Computed values

Task: estimate the r²SCAN result for InTiNbO6 (space group P4_2, no. 77).
Answer: mass density 5.54 g cm⁻³, energy relative to competing phases 48 meV per atom and cohesive energy per atom 6.13 eV atom⁻¹

Task: estimate the r²SCAN result for TbAsO4 (space group I41/amd) (remark: 4f moments left out).
Answer: magnetic moment 0.00 Bohr magnetons per atom

Q: What does r²SCAN give for HfGeH (space group Cmcm, no. 63)?
A: The mass density is 10.42 g cm⁻³, the energy relative to competing phases is 235 meV per atom, the cohesive energy per atom is 4.52 eV atom⁻¹ and the D(EF) is 0.36 per eV per atom.

Task: estimate the HSE result for Li2PbO3 (space group C2/c, no. 15).
Answer: calculated minimum direct band gap 2.48 eV

Task: estimate the HSE result for RbClF (space group I4/mmm, no. 139).
Answer: calculated minimum direct band gap 4.64 eV

Q: What does r2SCAN+rVV10 give for Ba2H2ICl (space group P4mm)?
A: The magnetic moment is 0.00 Bohr magnetons per atom.

Q: What does HSE give for Zn3O2S (space group Cmc2_1, no. 36)?
A: The calculated minimum direct band gap is 2.79 eV, the mass density is 5.09 g cm⁻³ and the energy relative to competing phases is 49 meV per atom.

Q: What does r²SCAN give for PdCu3Be2 (space group P4/mmm, no. 123)?
A: The atomic volume is 10.8 Å³/atom.

Task: estimate the r²SCAN result for Tl2Sb (space group I4/mmm, no. 139).
Answer: calculated bandgap 0.00 eV

Task: estimate the r²SCAN result for TmHg3 (space group P6_3/mmc, no. 194).
Answer: atomic volume 22.7 Å³/atom

Q: What does r²SCAN give for Na5CuO2S (space group P4/mmm, no. 123)?
A: The magnetic moment is 0.00 Bohr magnetons per atom.

Q: What does r2SCAN+rVV10 give for K2Li2Th3P4 (space group P3m1, no. 156)?
A: The ω_max(Γ) without LO-TO splitting is 446 1/cm, the lowest optical phonon frequency is 24 1/cm and the ν(K) for oscillation in unison with its own images is 70 1/cm.

Q: What does r2SCAN+rVV10 give for AlBr3 (space group Imm2, no. 44)?
A: The magnetic moment is 0.00 Bohr magnetons per atom.

Task: estimate the r²SCAN result for Pa2PbC (space group P6_3/mmc, no. 194).
Answer: formation enthalpy -0.39 eV atom⁻¹

Q: What does r²SCAN give for NaMg2TcN4 (space group Pmn2_1, no. 31)?
A: The mass density is 3.46 g cm⁻³, the energy relative to competing phases is -38 meV per atom and the cohesive energy per atom is 4.38 eV atom⁻¹.

Q: What does r²SCAN give for MgCuGa2 (space group Cmcm, no. 63)?
A: The calculated bandgap is 0.00 eV.

Task: estimate the HSE result for Li4CaSeS2 (space group R-3m).
Answer: formation enthalpy -1.64 eV atom⁻¹

Q: What does HSE give for PbV2O6 (space group P-31m, no. 162)?
A: The calculated minimum direct band gap is 1.64 eV.
As measured, PbV2O6 (Pnma) has a band gap of 2.6 eV.

Task: estimate the Boltzmann equation in r2SCAN+rVV10 result for Ta3SeI4Br3 (space group P3m1, no. 156).
Answer: orientation-averaged phonon thermal conductivity at room temperature from r²SCAN Boltzmann transport calculations 3.20 W/(m·K)

Task: estimate the DD-r2SCANH with spin-orbit coupling result for Ca4LaO(BO3)3 (space group Cm, no. 8).
Answer: calculated bandgap 7.79 eV

Task: estimate the r²SCAN result for ZrTiNb8 (space group R3m, no. 160).
Answer: magnetic moment 0.00 Bohr magnetons per atom

Q: What does GGA-PBEsol give for Ti2CS MAX phase?
A: The PBEsol temperature derivative of pressure at constant volume and 300 K is 3.94 MPa/K.

Task: estimate the r²SCAN result for TlCuMnSe2 (space group I-4m2, no. 119).
Answer: mass density 6.98 g cm⁻³, energy relative to competing phases -16 meV per atom and cohesive energy per atom 3.45 eV atom⁻¹

Q: What does r2SCAN+rVV10 give for La3CdCl3 (space group Pm-3m, no. 221)?
A: The atomic volume is 31.7 Å³/atom.

Q: What does optB86b-vdW give for CaY2S2F4 (space group I4mm)?
A: The calculated minimum direct band gap is 0.91 eV.

Task: estimate the r²SCAN result for monoclinic Li2ZrCl6.
Answer: ε∞ 3.15

Task: estimate the r2SCAN+rVV10 result for TlFe3Te3 (space group P21/m).
Answer: atomic volume 23.5 Å³/atom
Experiment gives TlFe3Te3 (P63/m) a volume of 22.84 Å³/atom (diffraction).

Task: estimate the r²SCAN result for KHoTi2O6 (space group Pbcm, no. 57).
Answer: atomic volume 11.5 Å³/atom

Q: What does r2SCANh give for TlCrGeS4 (space group Pm, no. 6)?
A: The Eg (r2SCANh) is 1.12 eV and the Eg,dir − Eg (r2SCANh) is 0.70 eV.

Q: What does r2SCAN+rVV10 give for NaBaLaCl6 (space group P3, no. 143)?
A: The low-frequency dielectric constant is 8.8.

Task: estimate the anisotropic Eliashberg theory in PBEsol result for SrHg2 (space group Imma, no. 74).
Answer: superconducting transition temperature from anisotropic Eliashberg theory 0.8 K

Q: What does GGA-PBEsol give for MgRh6Ir (space group Fm-3m, no. 225) (wavelength: 633, thickness: 10)?
A: The b* value is 5, the CIELAB chroma is 6, the α_sol (flat surface) is 18 %, the daylight transmittance at a film thickness of 10 nm is 15 %, the width of the energy window where the principal components of Re ε differ in sign is 0.00 eV and the absolute reflectance anisotropy between polarizations at 633 nm is 0 points.